First-principles data

## In₄Ag₆AuPd (space group Cm)
PET-OMat-S (machine-learned potential) results
formation energy from the elements: -0.13 eV/atom

## Si₃C₂Ge (space group Cmc2₁)
DFT (PBEsol) results
remark: doubtful
density of states N(E) averaged over approximately EF ± 0.4 eV: 0.207 states/eV per atom

## AgCu5Sn2 (space group Pmm2), +0.8% biaxial strain in the (001) plane
DFT-LDA results
density of states N(E) averaged over approximately EF ± 0.2 eV: 0.247 states/eV per atom

## Na₄Br₃Cl (space group Pm3̄m), +2% (001) biaxial strain, out-of-plane dimension fixed
HSE06@PBE results
calculated minimum vertical band gap: 5.422 eV

## HgCd₂F₆ (space group P3̄m1), (0001) biaxial strain, ε = -1.5%
DFT-LDA results
calculated energy gap: 1.63 eV

## Cu, +0.8% uniaxial strain parallel to [110]
DFT (PBEsol) results
calculated density: 9.314 g/cc
mean distance to the closest neighbouring atom: 2.517 Å
min. Cu–1NN distance: 2.517 Å
largest Cu–ligand distance in the first coordination shell: 2.539 Å
⟨ε⊥⟩: -0.272 %
experiment: unstrained Cu (ccp, Fm-3m): density = 8.94 g/cm³ (293 K)

## Pt6ZnIn (space group P4/mmm)
DFT (PBE) results
V/N: 15.9 A^3/atom

## Sn₂NaAs₂ (space group R3̄m), (0001) biaxial strain, ε = +1.5%
DFT (PBE) results
calculated energy gap: 0.00 eV
experiment: unstrained Sn2NaAs2 (R-3m): band gap = 0 eV (metallic, no gap)

## CuO (space group P42/mmc), +1% uniaxial strain along [110]
r2SCAN meta-GGA results
density of states N(E) averaged over approximately EF ± 0.2 eV: 0.554 states/eV per atom
average vF: 2.953 10⁵ m/s
strain-induced change in total energy: 0.063 meV atom⁻¹
uniaxial tensile stress (negative in compression): 0.196 GPa

## MnCdTe₂ (space group Cm)
HSE03 results
magnetization M: 0.00 μB per atom

## Ni₂CuAgO₄ (space group P6₃/mmc)
r2SCAN meta-GGA results
largest on-site spin moment: 1.160 μB

## CoRu₃ (space group R3̄m)
DFT (PBEsol) results
basal-plane ρλ: 3.729 10⁻¹⁶ Ω m²
bulk resistivity × MFP, c direction: 5.371 10⁻¹⁶ Ω m²

## NbLuO₄ (space group P4̄m2)
DFT (PBEsol) results
lowest ω_opt(Γ) (< 0 if imaginary): -173.6 cm⁻¹

## Ni₂FeO₃ (space group P3̄m1), (101̄0) biaxial strain, ε = +1.6%
DFT (PBEsol) results
remark: not the ground state
cell parameter along the c axis: 7.385 Å
calculated density: 6.687 g/cc
mean distance to the closest neighbouring atom: 2.058 Å
min. O–1NN distance: 2.038 Å
largest O–ligand distance in the first coordination shell: 2.133 Å
lattice strain Δd/d0 of the (101̄0) planes: -2.117 %

## Al₃Ga₃As₂Sb₄ (space group Cm)
r2SCAN meta-GGA results
directionally averaged hole effective mass (harmonic mean): 0.180 m₀

## β-Fe2PO5 (space group I41/amd), -0.8% uniaxial strain along [001]
r2SCAN meta-GGA results
a-axis lattice constant: 5.353 Å
cell parameter along the c axis: 12.38 Å
calculated density: 4.167 g/cc
mean distance to the closest neighbouring atom: 1.723 Å
min. P–1NN distance: 1.528 Å
largest P–ligand distance in the first coordination shell: 1.528 Å
experiment: unstrained Fe2PO5 (I41/amd): a = 5.342, c = 12.485 Å (17 K, diffraction); unstrained Fe2PO5 (Pnma): density = 4.18 g/cm³ (single crystal, direct density measurement)

## Zn₂SeS (space group P4̄m2)
DFT (PBEsol) results
V/N: 20.8 A^3/atom

## TiZrPb₂O₆ (space group Pmm2), input geometry: Pmm2, No. 25
DFT (PBEsol) results
V/N: 13.6 A^3/atom

## Co₂Zr (space group Fd3̄m)
revTPSS results
calculated energy gap: 0.00 eV

## MoSe₂, sheet, -3% in-plane biaxial strain
HSE06 hybrid DFT results
valence band maximum below the vacuum level: 5.61 eV

## MoWV₂Se₈ (space group P6̄m2), fixed V₂WMoS₈ cell
rev-vdW-DF2 results
density of states N(E) averaged over approximately EF ± 0.4 eV: 0.400 states/eV per atom
electron spin polarization in an energy window around EF: -6.49 %
largest on-site spin moment: 0.387 μB

## WS₂ (space group P6₃/mmc), +2% (0001) biaxial strain, out-of-plane dimension fixed
DFT-LDA results
calculated energy gap: 0.82 eV
experiment: unstrained WS2 (P63/mmc): band gap = 1.3 eV (approximate)

## Al₂Ni₂CoNb (space group Amm2)
MACE-MPA-0 (machine-learned potential) results
remark: doubtful: it relaxed to a cell whose proportions differ from the given one's by over 8%
lowest ω_opt(Γ) (< 0 if imaginary): 20.97 cm⁻¹

## NiFe₇ (space group Im3̄m)
DFT-LDA results
density of states N(E) averaged over approximately EF ± 0.2 eV: 1.157 states/eV per atom
electron spin polarization in an energy window around EF: -13.28 %
largest on-site spin moment: 2.431 μB